DFT results

At the DFT-PBEsol level, cubic K (potassium) (Im-3m, cubic) (remark: doubtful) shows a volume of 70.7 Å³ per atom. As measured, it has a volume of 75.62 Å³/atom (diffraction).
According to DFT-PBEsol, chalcopyrite AgInSe2 (I-42d) has a volumetric mass density of 5.802 g/cc, a nearest-neighbor distance averaged over all atoms of 2.605 angstrom, an a of 6.060 angstrom, a lattice parameter c of 11.87 angstrom and an Ag-site bond length averaged over the 4 nearest neighbours of 2.606 angstrom. As measured, AgInSe2 (I-42d) has a density of 5.81 g/cm³ (chalcopyrite, X-ray) and a = 6.09, c = 11.69 Å (experiment).
At the DFT-PBE level, orthorhombic IrMoO$_{4}$ (Cmmm, orthorhombic) (remark: not the ground state) shows a net spin moment of 0.17 μ_B/atom.
At the DFT-PBEsol level, rhombohedral ordered Si$_{0.5}$Ge$_{0.5}$ (R3m, rhombohedral) ((0001) in-plane biaxial strain of +1.6%) shows a volume of 22.0 Å³ per atom.
At the vdW-DF-cx level, rhombohedral InSe (indium monoselenide) (R3m, rhombohedral) (pressurized to 1.5 GPa) shows a volume of 28.3 Å³ per atom.
According to DFT-PBEsol, rhombohedral ordered Ge$_{0.1}$Si$_{0.9}$ (R3m, rhombohedral) (-1.6% strain applied along the [0001] axis) has a volume of 20.1 Å³ per atom.
At the DFT-PBEsol level, Ru4GeSi (P-6m2) shows a calculated bandgap energy of 0.00 eV.
At the DFT-PBEsol level, Sc5GaN6 (C2/m) shows a volumetric mass density of 4.812 g/cc, a nearest-neighbor distance averaged over all atoms of 2.196 angstrom, an a of 16.19 angstrom, a unit cell dimension b of 3.133 angstrom, a lattice parameter c of 5.445 angstrom and a conventional unit-cell parameter β of 108.9 degrees.
According to rigid-ion Morse (force field), Ba2TiSnO6 (Amm2) (+0.8% uniaxial strain along [100]) (remark: doubtful) has a strain-induced change in total energy of 0.473 meV per atom and a σ$_{uniaxial}$ (tensile > 0) of 1.385 GPa.
According to SevenNet-l3i5 (machine-learned potential), rhombohedral LaScAl$_{2}$O$_{6}$ (R32, rhombohedral) has an E$_{f}$ of -3.19 eV per atom.
According to PBE0@PBE, chalcopyrite NaPN$_{2}$ (I-42d, tetragonal) ((001) in-plane biaxial strain of -0.8%) has a calculated bandgap energy of 6.87 eV.
At the DFT-PBE level, monoclinic Co$_{2}$NiSn$_{2}$S$_{2}$ (C2/m, monoclinic) shows a density of electronic states g(E) within roughly 0.2 eV on either side of the Fermi level of 0.546 states/eV per atom, a spin polarisation of the electronic states near the Fermi level of 9.80 % and a maximum site-projected spin moment of 0.669 μB.